DFT results

When Sr2BiTaO6 [P4/mmm, tetragonal] is calculated with GGA-PBEsol, the formation enthalpy is -2.5 eV atom⁻¹.
We ran MACE-MPA-0 (machine-learned potential) on GeSiO4 [P-421m] and found that its formation enthalpy is -2.3 eV atom⁻¹.
We ran GGA-PBEsol on Rb4TiSe4 [P-43m, cubic] and found that its formation enthalpy is -1.2 eV atom⁻¹.
When ScGaS3 [R3c, rhombohedral] is calculated with GGA-PBE, the formation enthalpy is -1.2 eV atom⁻¹.
We ran GGA-PBE on AgNi2Sn [F-43m, cubic] and found that its formation enthalpy is 0.1 eV atom⁻¹.
When Ca6SnBiN2 [Fm-3m] is calculated with r2SCAN meta-GGA, the formation enthalpy is -1.1 eV atom⁻¹.
When ordered CdSe0.5Te0.5 [C2/m, monoclinic] is calculated with DFT-LDA (remark: doubtful: it includes the strain energy of another functional's geometry), the formation enthalpy is -0.2 eV atom⁻¹.
We ran DFT-LDA on CuPbSTe [R3m, rhombohedral] (remark: doubtful: it includes the strain energy of another functional's geometry) and found that its formation enthalpy is -0.1 eV atom⁻¹.
We ran PET-OMat-S+D3(BJ) (machine-learned potential) on ordered W0.5Mo0.5S2 [P-6m2, hexagonal] and found that its formation enthalpy is -1.0 eV atom⁻¹.
When InAl2B2N5 [R3m, rhombohedral] is calculated with PET-OMat-S (machine-learned potential), the formation enthalpy is -0.6 eV atom⁻¹.
We ran optB88-vdW on HfTaNbC3 [P-3m1, trigonal] (ordered, space group P-3m1, 0% unlike pairs) (remark: doubtful: it includes the strain energy of another functional's geometry) and found that its formation enthalpy is -0.8 eV atom⁻¹.
We ran revTPSS on anatase TiO2 (remark: doubtful: it includes the strain energy of another functional's geometry) and found that its formation enthalpy is -3.0 eV atom⁻¹. Experiment gives it a formation enthalpy of -940 kJ/mol (anatase, 298 K).
We ran GGA-PBE on TlGeI3 [Cmcm, orthorhombic] and found that its formation enthalpy is -0.6 eV atom⁻¹.
We ran GGA-PBE on ZrNb5N6 [C2/m, monoclinic] and found that its formation enthalpy is -1.1 eV atom⁻¹.
When Tl4C3 [R-3m, rhombohedral] is calculated with PBE+D3(BJ) (remark: doubtful: it includes the strain energy of another functional's geometry), the formation enthalpy is 1.6 eV atom⁻¹.
We ran SCAN on HfTiCr2N4 [P2/m] (remark: doubtful: it includes the strain energy of another functional's geometry) and found that its formation enthalpy is -1.5 eV atom⁻¹.
We ran rev-vdW-DF2 on AuPF4 [Cmmm, orthorhombic] (remark: doubtful: it relaxed to a cell whose proportions differ from the given one's by over 8%) and found that its formation enthalpy is -1.3 eV atom⁻¹.
We ran MACE-MPA-0 (machine-learned potential) on ordered Ba0.5Ca0.5SnO3 [P4/mmm, tetragonal] and found that its formation enthalpy is -2.3 eV atom⁻¹.
When Pt2CoNiSi8 [R3m, rhombohedral] is calculated with GGA-PBE, the formation enthalpy is -0.4 eV atom⁻¹.
When TiTaWCo9 [P4mm, tetragonal] is calculated with GGA-PBEsol, the formation enthalpy is -0.2 eV atom⁻¹.
When ScInN2 [R-3m] is calculated with r2SCAN meta-GGA, the formation enthalpy is -1.1 eV atom⁻¹.
We ran SevenNet-0+D3(BJ) (machine-learned potential) on Mg2Cd3Sn3O8 [C2, monoclinic] (remark: doubtful: it relaxed to a cell whose proportions differ from the given one's by over 8%) and found that its formation enthalpy is -1.5 eV atom⁻¹.
When Mg2FeOF4 [Cmcm, orthorhombic] is calculated with PBE+U, the formation enthalpy is -3.2 eV atom⁻¹.
When Zr10AlIn6Sn [P-31m, trigonal] is calculated with SevenNet-l3i5 (machine-learned potential), the formation enthalpy is -0.4 eV atom⁻¹.
When ordered GeS0.5Se0.25Te0.25 [Cm, monoclinic] is calculated with RPBE (remark: doubtful: it includes the strain energy of another functional's geometry), the formation enthalpy is -0.1 eV atom⁻¹.
When Be2Ru [P63/mmc, hexagonal] is calculated with PET-OMat-S (machine-learned potential), the formation enthalpy is -0.3 eV atom⁻¹.
We ran DFT-LDA on VZrTi2Si8 [Amm2, orthorhombic] (remark: doubtful: it includes the strain energy of another functional's geometry) and found that its formation enthalpy is -0.6 eV atom⁻¹.
When Li4Au2AgAl [R-3m] is calculated with r2SCAN meta-GGA (remark: doubtful: it includes the strain energy of another functional's geometry), the formation enthalpy is -0.4 eV atom⁻¹.
When NiSi2 [I4/mcm] is calculated with GGA-PBEsol, the formation enthalpy is -0.3 eV atom⁻¹. In experiments on NiSi2 (CaF2 type, Fm-3m), the formation enthalpy is -20.7 kcal/mol.
We ran GGA-PBE on ordered Cd0.2Hg0.8S0.2Te0.8 [Imm2, orthorhombic] and found that its formation enthalpy is -0.3 eV atom⁻¹.
When ScB5As6 [Amm2] is calculated with rev-vdW-DF2, the formation enthalpy is 0.5 eV atom⁻¹.
When MnTe2 [P63/mmc, hexagonal] is calculated with DFT-LDA (remark: doubtful), the formation enthalpy is -0.1 eV atom⁻¹. Experiment gives MnTe2 (Pa-3) a formation enthalpy of -125 kJ/mol (at 298 K, from electromotive forces at 300–450 K).